Computed values

formula	space group	theory	calculated E_gap [eV]	experiment
ordered InP0.4As0.6	#44	LDA	0.00	InP0.4As0.6 (alloy, F-43m): band gap 0.79 eV (film, 77 K, photoluminescence)